First-principles data

Crystal & Space group & Case & Method & Cell volume per atom [Å³/atom] & experiment \\
\hline
Ca3Ga3SnGe2H3 & R3 & - & DFT (LDA) & 17 & - \\
cadmium carbide (Cd2C) & Fm-3m & - & PBE+D3(BJ) & 16 & - \\
lithium cobalt germanide (LiCo2Ge) & Fm-3m & - & PET-OMat-S (machine-learned potential) & 11 & volume 11.41 Å³/atom (diffraction) \\
AuGa2 & Fm-3m & +1.5% biaxial strain in the (001) plane & vdW-DF-C09 & 20 & unstrained AuGa2 (Fm-3m): volume 18.57 Å³/atom (diffraction) \\
tantalum hafnium nitride (TaHfN) & P4/nmm & - & PET-OMAD-S (machine-learned potential) & 14 & - \\
rock-salt ZrC & Fm-3m & at 8 GPa & DFT-PBE & 13 & ZrC (Fm-3m) at ambient pressure: volume 12.98 Å³/atom (298 K, diffraction) \\
GaBNP & P3m1 & +3.6% biaxial strain in the (0001) plane & TPSS & 13 & - \\
GaAlN2 & P3m1 & +1% biaxial strain in the (0001) plane & PET-OMAD-S (machine-learned potential) & 11 & - \\
aluminum niobium carbide (AlNbC2) & R-3m & - & DFT-PBEsol & 10 & - \\
HfWSi & P3m1 & - & DFT (LDA) & 17 & - \\
lithium scandium sulfide (LiScS2) & R-3m & - & PET-OMat-S (machine-learned potential) & 18 & - \\
gallium aluminum phosphide (GaAl2P3) & P3m1 & - & DFT-PBEsol & 20 & - \\
rock-salt KCl & Fm-3m & at 8 GPa & PET-OMAD-S (machine-learned potential) & 24 & KCl (Fm-3m) at ambient pressure: volume 31.08 Å³/atom (298 K, diffraction) \\
intermetallic TiAgAl2 & I-4m2 & - & DFT-r2SCAN & 16 & - \\
intermetallic Ca2Pd2Cd & Immm & - & PET-OMAD-S (machine-learned potential) & 22 & - \\
Ti2CGe MAX phase & P63/mmc & +0.75% uniaxial strain along [0001] & RPBE & 14 & - \\